Computed values

When wurtzite SiGe (P6$_{3}$mc, No. 186) (under uniaxial strain of +1.2% in the [11$\bar{2}$0] direction) is calculated with Tersoff (force field) (remark: without LO-TO splitting), the top zone-centre optical mode is 445 cm⁻¹. When Si0.5Ge0.5 (diamond-type random alloy, Fd-3m) is measured, the highest zone-centre phonon is 490 cm⁻¹ (film, 300 K, Raman scattering).

When HfZrTi2O8 (Imm2) (+0.8% biaxial strain in the (001) plane) is calculated with DFT (PBEsol), the hole effective mass (harmonic mean over directions) is 2.397 m_0, the E$_{strain}$ is 1.400 meV per atom and the average in-plane stress (tensile positive) is 2.702 GPa.

We ran optB88-vdW on tetragonal Ba$_{2}$TiSnO$_{6}$ (P4/mmm, No. 123) (+2.4% isotropic strain within the (001) plane) and found that its E$_{strain}$ is 13.89 meV per atom and its average in-plane stress (tensile positive) is 6.719 GPa.

We ran DFT (PBEsol) on L12 FePd$_{3}$ and found that its volume per atom is 14.0 A^3/atom.

We ran DFT (PBEsol) on pyrite-type CdS2 (Pa-3) and found that its volume per atom is 20.7 A^3/atom.

When cubic magnesium monoxide (F$\bar{4}$3m, No. 216) (lattice parameters set to ZnO values) is calculated with PET-OMat-S+D3(BJ) (machine-learned potential), the bulk modulus B is 114 GPa. Experiment gives unstrained MgO (Fm-3m) a bulk modulus of 159.9 GPa (isothermal, acoustic).

We ran PET-MAD-S 1.6 (machine-learned potential) on double perovskite barium magnesium tungstate (Fm$\bar{3}$m, No. 225) and found that its volume per atom is 13.3 A^3/atom. As measured, it has a volume of 13.35 Å³/atom (diffraction).

We ran PBE+D3(BJ) on Zn2AsBr (P2) (+1.6% biaxial strain in the (001) plane) and found that its CBM effective mass is 0.09 m_0.

When orthorhombic FeNiB (Fmmm, No. 69) ((010)-plane biaxial strain: -3%, cell clamped out of plane) is calculated with DFT (PBE), the net magnetization is 0.55 μ_B/atom.

When monoclinic W$_{6}$C$_{5}$ (C2/m, No. 12) is calculated with DFT (PBE), the volume per atom is 11.1 A^3/atom.

We ran r2SCAN+rVV10 on trigonal BAlAsSb (P3m1, No. 156) and found that its calculated min. direct gap is 1.169 eV.

We ran DFT (PBEsol) on trigonal AsCuS$_{2}$ (P3m1, No. 156) and found that its volume per atom is 17.7 A^3/atom.

When Y3CCl5 (P-62m) is calculated with AM05, the volume per atom is 22.7 A^3/atom.

We ran r2SCAN meta-GGA on a two-dimensional (2D) nanosheet of Al$_{4}$Se$_{3}$S and found that its IP is 6.10 eV.

We ran GFN1-xTB (tight binding) on monoclinic In$_{6}$GaAlN$_{8}$ (Pm, No. 6) (-0.5% isotropic strain within the (001) plane) and found that its E$_{strain}$ is 0.361 meV per atom and its average in-plane stress (tensile positive) is -0.721 GPa.

When zinc-blende CdS (F-43m) is calculated with GW (G0W0@PBE), the calculated E$_{g}$ is 1.89 eV. In the lab, it shows a band gap of 2.5 eV (cubic, 298 K).